First-principles data

NbVO5 (space group Ama2)
functional: DFT-HSE06
electron effective mass: 0.78 electron masses

rhombohedral Bi2Se3 (space group R-3m), -1.2% uniaxial strain along [11-20]
functional: DFT (LDA)
lowest optical phonon at the zone centre (negative if imaginary): 46.00 cm⁻¹

ordered In₀.₆Al₀.₄P₀.₄As₀.₆ (space group Imm2, No. 44), +4.5% shear strain between [100] and [001]
functional: MACE-MPA-0 (machine-learned potential)
lowest optical phonon at the zone centre (negative if imaginary): 50.20 cm⁻¹

Mg₄AsPN₆ (space group Cm, No. 8)
functional: DFT-r2SCAN
mean distance from P to its 4 nearest neighbours: 1.658 Å
mean distance from As to its 4 nearest neighbours: 1.798 Å

β-V₂O₅ (space group P2₁/m, No. 11), +1.2% biaxial strain in the (001) plane
functional: r2SCAN+D3(BJ)
volume: 11.3 Å³ per atom
experimental value: unstrained V2O5 (Pmmn): volume = 12.91 Å³/atom (diffraction)

Ba₂Fe₂OSe₂F₂ (space group I4/mmm, No. 139)
functional: DFT-r2SCAN
remark: without LO-TO splitting
highest zone-center phonon: 374 cm⁻¹

MgTi₂Ta (space group Cmmm, No. 65)
functional: PET-MAD-S 1.6 (machine-learned potential)
remark: doubtful: it relaxed to a cell whose proportions differ from the given one's by over 8%
formation energy: 0.09 eV per atom

calcite (CaCO₃), at 16 GPa
functional: Hartree-Fock
calculated smallest direct gap: 17.30 eV

MgLuNO (space group P4/mmm, No. 123)
functional: DFT-PBEsol
elastic Debye temperature: 579.5 K

LaRh2NiB (space group P4/mmm), on the lattice of ScRh2NiB
functional: DFT-r2SCAN
density of states within about 0.2 eV of the Fermi level: 0.137 states/eV per atom
largest spin moment on one atom: 0.000 μB
Drude plasma energy (mean over directions): 3.305 eV
Drude plasma energy (in the basal plane): 3.612 eV
Drude plasma energy (along c): 2.584 eV
resistivity times mean free path, ρλ (mean over directions): 32.86 10⁻¹⁶ Ω m²

Gd3Sc3TeO12 (space group R3)
functional: DFT-PBEsol
magnetic moment: 1.11 μB per atom

Ti3Co2In3 (space group P-62m), on the lattice of Zr3Co2In3
functional: DFT-r2SCAN
lowest optical phonon at the zone centre (negative if imaginary): 42.86 cm⁻¹

CoPtCu10 (space group C2/m), at 6 GPa
functional: EAM (force field)
lowest optical phonon at the zone centre (negative if imaginary): 95.04 cm⁻¹

Ba₄ZnO₅ (space group I4, No. 79)
functional: DD-r2SCANH
calculated smallest direct gap: 4.749 eV

HfIrSn (space group F-43m)
functional: DFT-HSE06
remark: without LO-TO splitting
highest zone-center phonon: 157 cm⁻¹

HfNb₃PdIn (space group P1, No. 1)
functional: DFT-r2SCAN
density of states within about 0.4 eV of the Fermi level: 0.762 states/eV per atom
shear modulus (Hill average): 43.65 GPa
Young's modulus (Hill average): 119.2 GPa
highest zone-centre vibration of the computed cell: 228.3 cm⁻¹
Poisson's ratio (Hill average): 0.366
longitudinal speed of sound in a polycrystal: 4.490 km/s

WRuIrRh (space group Pmmm, No. 47), on the lattice of WRuIrCo
functional: DFT-PBEsol
phonon-limited resistivity at 300 K: 7.1 μΩ cm

ordered Mg₀.₇₅Zn₀.₂₅Ge₂ (space group R3̄m, No. 166)
functional: MACE-MPA-0 (machine-learned potential)
lowest optical phonon at the zone centre (negative if imaginary): 28.08 cm⁻¹

Zr₅Zn (space group P4/mmm, No. 123)
functional: MACE-MPA-0 (machine-learned potential)
lowest optical phonon at the zone centre (negative if imaginary): 66.79 cm⁻¹

Au, +1.5% biaxial strain in the (111) plane
functional: DFT-r2SCAN
remark: doubtful: the k-mesh, or the interpolation on it, may be too coarse
phonon-limited resistivity at 300 K: 3.0 μΩ cm
experimental value: unstrained Au (Fm-3m): resistivity = 2.35 μΩ cm (DC)

Hf2SeS (space group Imma)
functional: DFT-PBEsol
remark: without LO-TO splitting
highest zone-center phonon: 312 cm⁻¹

BaSr₂Ga (space group P4/mmm, No. 123)
functional: DFT-PBEsol
lowest optical phonon at the zone centre (negative if imaginary): 39.24 cm⁻¹

PbHg4Te5 (space group Imm2)
functional: DFT (LDA)
calculated smallest direct gap: 0.626 eV

BaRh₂As (space group R3̄m, No. 166)
functional: DFT-PBEsol
lowest optical phonon at the zone centre (negative if imaginary): 56.74 cm⁻¹
resistivity from phonons at 300 K (in the basal plane): 23.90 μΩ cm
resistivity from phonons at 300 K (along c): 76.50 μΩ cm
electron-phonon coupling constant λ: 0.354
electrons' mean free path at 300 K: 6.543 nm